First-principles data

With DFT (PBEsol), we obtain for cubic Cs2LiMoF6 in Fm-3m, cubic a maximum atom-resolved spin moment of 1.909 μ_B.

With rSCAN, we obtain for Rb2MnCl4Br2 in I4/mmm (on the lattice of K2MnCl4Br2) a maximum atom-resolved spin moment of 3.114 μ_B.

Calculations on MnAl2Te4 in I-42m (+2.25% shear strain between [001] and [110]) with r2SCAN+rVV10 yield a maximum atom-resolved spin moment of 4.466 μ_B, a total energy per atom referenced to zero strain of 1.010 meV per atom and a shear component of the stress tensor of 0.462 GPa.

With revTPSS, we obtain for cubic Cs2NaFeCl6 (+2.25% shear strain between [001] and [110]) a maximum atom-resolved spin moment of 3.919 μ_B. As measured, unstrained Cs2NaFeCl6 (Fm-3m) has an ordered moment of 3.4 μB (for Fe, 1.5 K, neutron powder diffraction).